Computed values

revPBE+D3 gives stibnite Sb$_{2}$S$_{3}$ in Pnma a bulk modulus B$_{0}$ of 40 GPa. Experiment gives it a bulk modulus of 27.2 GPa (300 K, synchrotron powder XRD).